With PET-OMAD-S+D3(BJ) (machine-learned potential), we obtain for rhombohedral BiI3 a c44 of 9.59 GPa and a Poisson's ratio (Voigt–Reuss–Hill average) of 0.284.
With PET-OMat-S (machine-learned potential), we obtain for La2PdGa in P4/mmm a c44 of 17.63 GPa, a Poisson's ratio (Voigt–Reuss–Hill average) of 0.345, an isotropic aggregate V_P of 3.409 km/s, an aggregate shear-wave velocity V_S of 1.657 km/s and a Debye temperature (elastic) of 187.2 K.
With MACE-MPA-0 (machine-learned potential), we obtain for V7Co6 in R-3m a c44 of 62.97 GPa, a Poisson's ratio (Voigt–Reuss–Hill average) of 0.317, an isotropic aggregate V_P of 6.197 km/s, an aggregate shear-wave velocity V_S of 3.207 km/s and a Debye temperature (elastic) of 467.9 K.
With SevenNet-0 (machine-learned potential), we obtain for SrMgCu2Zn2 in P-3m1 a c44 of 11.19 GPa, a Poisson's ratio (Voigt–Reuss–Hill average) of 0.350, an isotropic aggregate V_P of 3.674 km/s, an aggregate shear-wave velocity V_S of 1.767 km/s and a Debye temperature (elastic) of 217.7 K.
With PET-OMat-S (machine-learned potential), we obtain for Fe4Co7Pt3 in P4mm a c44 of 122.4 GPa and a Poisson's ratio (Voigt–Reuss–Hill average) of 0.312.
Calculations on CaRhGa3 in I4mm with PET-OMat-S (machine-learned potential) yield a c44 of 19.56 GPa, a Poisson's ratio (Voigt–Reuss–Hill average) of 0.375, an isotropic aggregate V_P of 3.918 km/s, an aggregate shear-wave velocity V_S of 1.750 km/s and a Debye temperature (elastic) of 217.3 K.
Calculations on PdGaO2 in R-3m with SevenNet-0 (machine-learned potential) yield a c44 of 39.35 GPa, a Poisson's ratio (Voigt–Reuss–Hill average) of 0.338, an isotropic aggregate V_P of 5.849 km/s, an aggregate shear-wave velocity V_S of 2.894 km/s and a Debye temperature (elastic) of 426.0 K.
Calculations on Co2NiCu in I-4m2 with MACE-MPA-0 (machine-learned potential) yield a c44 of 128.8 GPa, a Poisson's ratio (Voigt–Reuss–Hill average) of 0.284, an isotropic aggregate V_P of 5.907 km/s, an aggregate shear-wave velocity V_S of 3.242 km/s and a Debye temperature (elastic) of 480.7 K.
With PET-OMat-S (machine-learned potential), we obtain for LaRhGa4Ge2 in P4/mmm a c44 of 41.71 GPa, a Poisson's ratio (Voigt–Reuss–Hill average) of 0.321, an isotropic aggregate V_P of 4.126 km/s, an aggregate shear-wave velocity V_S of 2.118 km/s and a Debye temperature (elastic) of 262.0 K.
Calculations on CaPd4Ga6 in P-6m2 with PET-OMat-S (machine-learned potential) yield a c44 of 29.84 GPa and a Poisson's ratio (Voigt–Reuss–Hill average) of 0.416.
With PET-MAD-S 1.6 (machine-learned potential), we obtain for YRhBi2 in P4/nmm a c44 of 21.93 GPa, a Poisson's ratio (Voigt–Reuss–Hill average) of 0.340, an isotropic aggregate V_P of 3.053 km/s, an aggregate shear-wave velocity V_S of 1.504 km/s and a Debye temperature (elastic) of 172.8 K.
Calculations on SnSi5C6 in R3 with SevenNet-0+D3(BJ) (machine-learned potential) yield a c44 of 100.2 GPa, a Poisson's ratio (Voigt–Reuss–Hill average) of 0.272 and a Vickers hardness (empirical model) of 17.38 GPa.
Calculations on Ta3In in P4/mmm with PET-OMat-S (machine-learned potential) yield a c44 of 88.89 GPa, a Poisson's ratio (Voigt–Reuss–Hill average) of 0.338, an isotropic aggregate V_P of 3.939 km/s, an aggregate shear-wave velocity V_S of 1.950 km/s and a Debye temperature (elastic) of 244.1 K.
With PET-OMAD-S (machine-learned potential), we obtain for Ge9C in R3m a c44 of 37.58 GPa, a Poisson's ratio (Voigt–Reuss–Hill average) of 0.265, a Vickers hardness (empirical model) of 6.157 GPa, an isotropic aggregate V_P of 4.861 km/s, an aggregate shear-wave velocity V_S of 2.751 km/s and a Debye temperature (elastic) of 332.7 K.
With PET-MAD-S 1.6 (machine-learned potential), we obtain for CsScCdBr6 in P312 a c44 of 6.44 GPa, a Poisson's ratio (Voigt–Reuss–Hill average) of 0.339, an isotropic aggregate V_P of 2.650 km/s, an aggregate shear-wave velocity V_S of 1.308 km/s and a Debye temperature (elastic) of 129.1 K.
Calculations on Ta4NbW in P4/mmm with MACE-MPA-0 (machine-learned potential) yield a c44 of 38.28 GPa, a Poisson's ratio (Voigt–Reuss–Hill average) of 0.394, an isotropic aggregate V_P of 4.271 km/s, an aggregate shear-wave velocity V_S of 1.788 km/s and a Debye temperature (elastic) of 230.3 K.
Calculations on SrGaAlS4 in P4/nbm with PET-OMat-S (machine-learned potential) yield a c44 of 18.13 GPa, a Poisson's ratio (Voigt–Reuss–Hill average) of 0.251, an isotropic aggregate V_P of 4.451 km/s, an aggregate shear-wave velocity V_S of 2.568 km/s and a Debye temperature (elastic) of 293.1 K.
With PET-MAD-S 1.6 (machine-learned potential), we obtain for SrCu3 in P6_3/mmc a c44 of 14.53 GPa, a Poisson's ratio (Voigt–Reuss–Hill average) of 0.296, an isotropic aggregate V_P of 4.066 km/s, an aggregate shear-wave velocity V_S of 2.188 km/s and a Debye temperature (elastic) of 269.4 K.
With PET-OMat-S (machine-learned potential), we obtain for ZrPd7As2 in I4/mmm a c44 of 54.10 GPa, a Poisson's ratio (Voigt–Reuss–Hill average) of 0.374, an isotropic aggregate V_P of 4.416 km/s, an aggregate shear-wave velocity V_S of 1.980 km/s and a Debye temperature (elastic) of 259.1 K.
Calculations on InGa4N2As3 in R3m with PBEsol yield a c44 of 33.74 GPa, a Poisson's ratio (Voigt–Reuss–Hill average) of 0.297, a Vickers hardness (empirical model) of 5.740 GPa, an isotropic aggregate V_P of 4.801 km/s, an aggregate shear-wave velocity V_S of 2.579 km/s and a Debye temperature (elastic) of 322.5 K.
With EAM (force field), we obtain for TiFePt2 in I4/mmm a c44 of 90.77 GPa, a Poisson's ratio (Voigt–Reuss–Hill average) of 0.371, an isotropic aggregate V_P of 4.618 km/s, an aggregate shear-wave velocity V_S of 2.092 km/s and a Debye temperature (elastic) of 288.9 K.
Calculations on TaRhZn2 in Cmm2 with PET-MAD-S 1.6 (machine-learned potential) (remark: doubtful: it relaxed to a cell whose proportions differ from the given one's by over 8%) yield a c44 of 95.66 GPa, a Poisson's ratio (Voigt–Reuss–Hill average) of 0.305, an isotropic aggregate V_P of 4.325 km/s, an aggregate shear-wave velocity V_S of 2.292 km/s and a Debye temperature (elastic) of 310.7 K.
With r2SCAN, we obtain for tetragonal KN3 in I4/mcm a c44 of 11.36 GPa, a Poisson's ratio (Voigt–Reuss–Hill average) of 0.259, an isotropic aggregate V_P of 4.614 km/s, an aggregate shear-wave velocity V_S of 2.630 km/s and a Debye temperature (elastic) of 343.6 K. Measurements on KN3 (I4/mcm) find a C44 of 8.8 GPa (ultrasonic).
Calculations on PbSn2Se2Te in P3m1 with PET-OMat-S (machine-learned potential) yield a c44 of 7.52 GPa, a Poisson's ratio (Voigt–Reuss–Hill average) of 0.353, an isotropic aggregate V_P of 2.584 km/s, an aggregate shear-wave velocity V_S of 1.230 km/s and a Debye temperature (elastic) of 132.1 K.
With MACE-MPA-0 (machine-learned potential), we obtain for Co2CuAl2 in I4/mmm (remark: doubtful: it relaxed to a cell whose proportions differ from the given one's by over 8%) a c44 of 105.6 GPa, a Poisson's ratio (Voigt–Reuss–Hill average) of 0.323, an isotropic aggregate V_P of 6.036 km/s, an aggregate shear-wave velocity V_S of 3.085 km/s and a Debye temperature (elastic) of 448.6 K.
Calculations on K2LiScCl6 in I4/m with MACE-MPA-0+D3(BJ) (machine-learned potential) yield a c44 of 13.51 GPa, a Poisson's ratio (Voigt–Reuss–Hill average) of 0.300, an isotropic aggregate V_P of 4.410 km/s, an aggregate shear-wave velocity V_S of 2.355 km/s and a Debye temperature (elastic) of 270.1 K.
Calculations on TaPt4 in I4/m with EAM (force field) yield a c44 of 54.84 GPa, a Γ-point frequency of the computational cell's topmost phonon branch of 143.9 cm^-1, a Poisson's ratio (Voigt–Reuss–Hill average) of 0.437, an isotropic aggregate V_P of 3.444 km/s, an aggregate shear-wave velocity V_S of 1.149 km/s and a Debye temperature (elastic) of 155.5 K.
Calculations on SrMg2F6 in P-31m with PET-MAD-S 1.6+D3(BJ) (machine-learned potential) yield a c44 of 49.21 GPa, a Poisson's ratio (Voigt–Reuss–Hill average) of 0.296, an isotropic aggregate V_P of 6.084 km/s, an aggregate shear-wave velocity V_S of 3.275 km/s and a Debye temperature (elastic) of 457.4 K.
With PET-OMat-S (machine-learned potential), we obtain for Mg2MnNi3 in P6_3/mmc a c44 of 46.42 GPa, a Poisson's ratio (Voigt–Reuss–Hill average) of 0.214, an isotropic aggregate V_P of 5.402 km/s, an aggregate shear-wave velocity V_S of 3.259 km/s and a Debye temperature (elastic) of 449.9 K.
Calculations on Zn3Al in R-3m with SevenNet-0 (machine-learned potential) yield a c44 of 14.66 GPa, a Poisson's ratio (Voigt–Reuss–Hill average) of 0.438, an isotropic aggregate V_P of 3.772 km/s, an aggregate shear-wave velocity V_S of 1.250 km/s and a Debye temperature (elastic) of 170.1 K.
Calculations on V3Mn2Al2 in R-3m with PET-OMat-S (machine-learned potential) yield a c44 of 71.36 GPa, a Poisson's ratio (Voigt–Reuss–Hill average) of 0.274, an isotropic aggregate V_P of 6.837 km/s, an aggregate shear-wave velocity V_S of 3.816 km/s and a Debye temperature (elastic) of 538.5 K.
Calculations on ScCo2ZnGe2 in P-3m1 with MACE-MPA-0 (machine-learned potential) yield a c44 of 54.10 GPa, a Poisson's ratio (Voigt–Reuss–Hill average) of 0.294, an isotropic aggregate V_P of 5.121 km/s, an aggregate shear-wave velocity V_S of 2.765 km/s and a Debye temperature (elastic) of 374.7 K.